DFT results

rVV10 run on C5H5NO3S (P21/c) finished: V/N = 9.6 Å3/atom; vs experimental value: volume 10.26 Å³/atom (298 K, diffraction)